First-principles data

GdPd$_3$ (space group Pm$\bar{3}$m) / r2SCAN / volume: 17 Å³ per atom [measured: volume 16.98 Å³/atom (diffraction)]
CaFe3O5 (space group Cmcm) / r2SCAN+U shifted to the HSE06 gap / calculated E$_{onset}$ − E$_g$: 0.00 eV / threshold energy for direct absorption of 10 per micrometer: 2.10 eV / direct absorption coefficient at 589 nm: 10 per μm / ideal solar cell efficiency for a 0.5 μm thick absorber with direct absorption only: 19.7 %
SrMg$_2$RhZn (space group P4/mmm) / r2SCAN / Re ε$_r$ at 633 nm wavelength: 3.6 / imaginary permittivity ε″ at 633 nm: 11
CsCaPS$_4$ (space group P2$_1$/m) / r2SCAN+rVV10 / average Cs Bader charge: 0.84 e / average Ca Bader charge: 1.55 e / average P Bader charge: 1.61 e / average S Bader charge: -1.00 e
Rb$_2$NaVBr$_6$ (space group Fm$\bar{3}$m) / r2SCAN+U+rVV10 / per-atom electron population of the occupied Rb(4p) states: 6.0 / occupied Rb 4p band center relative to the valence band maximum: -9.63 eV / per-atom electron population of the occupied V(3d) states: 3.4 / occupied V 3d band center relative to the valence band maximum: -1.73 eV / per-atom electron population of the occupied Br(4p) states: 5.6 / occupied Br 4p band center relative to the valence band maximum: -1.69 eV
Na$_3$CrH$_7$ (space group Cm) / r2SCAN shifted to the HSE06 gap / refractive index approximately perpendicular to (001) at a wavelength of 589 nm: 1.75 / index of refraction for b-polarized light (589 nm): 1.82 / refractive index at 589 nm for light polarized at 4° to a: 1.82
PbTi$_4$S$_8$ (space group R$\bar{3}$m) / r2SCAN / saturation magnetic polarisation J$_s$: 0.037 T / spin polarization of the density of states at the Fermi level: 13 %
Sc$_4$HfZn$_5$ (space group P4/mmm) / r2SCAN (remark: metallic, and in good metals electrons carry most of the heat) / K/μ: 1.78 / longitudinal sound velocity v$_L$: 5.02 km s⁻¹ / speed of sound (transverse waves): 2.84 km s⁻¹ / Debye-averaged speed of sound: 3.16 km s⁻¹ / Debye temp.: 357 K / amorphous limit of the lattice thermal conductivity: 0.86 W/m-K
LaAg2Bi2 (space group Cmcm) / r2SCAN+rVV10 / elastic tensor component C$_{11}$: 112 GPa / elastic tensor component C$_{12}$: 49.4 GPa / elastic tensor component C$_{13}$: 42.0 GPa / elastic tensor component C$_{22}$: 80.9 GPa / elastic tensor component C$_{23}$: 50.6 GPa / elastic tensor component C$_{33}$: 115 GPa
RbMg2Cd2As3 (space group R-3m) / r2SCAN+rVV10 shifted to the HSE06 gap / calculated E$_{onset}$ − E$_g$: 0.05 eV / threshold energy for direct absorption of 10 per micrometer: 2.05 eV / direct absorption coefficient at 589 nm: 11 per μm / ideal solar cell efficiency for a 0.5 μm thick absorber with direct absorption only: 25.9 %
Tl$_2$SmTbS$_4$ (space group P2/m) / r2SCAN+rVV10 / energy separation between the two highest valence bands: 0.73 eV
Tb$_2$Al$_3$Si$_2$ (space group C2/m) / r2SCAN / unscreened plasma frequency: 4.25 eV / root mean square (RMS) electron velocity on the Fermi surface: 6.99 ×10⁵ m/s / ρ$_{0λ}$ product: 20.1 ×10⁻¹⁶ Ω m² / ħω_p,min: 3.82 eV / maximum plasma energy ħω_p: 4.54 eV / ρλ along the most favorable axis: 18.2 ×10⁻¹⁶ Ω m²
Mg$_2$NiI$_6$ (space group P$\bar{3}$1m) / HSE06 / largest unsigned sphere-projected magnetic moment among nickel sites: 1.57 μ_B
Fe$_4$RhPt (space group F$\bar{4}$3m) / r2SCAN / average Fe Bader charge: 0.31 e / average Rh Bader charge: -0.38 e / average Pt Bader charge: -0.85 e
Ca$_2$MnRhO$_6$ (space group C2/m) / HSE06 / calculated smallest direct band-gap energy E$_g$,dir: 1.00 eV
La$_3$As$_2$O$_7$Br (space group P4$_2$/mnm) / r2SCAN / average La Bader charge: 2.20 e / average As Bader charge: 1.72 e / average O Bader charge: -1.33 e / average Br Bader charge: -0.75 e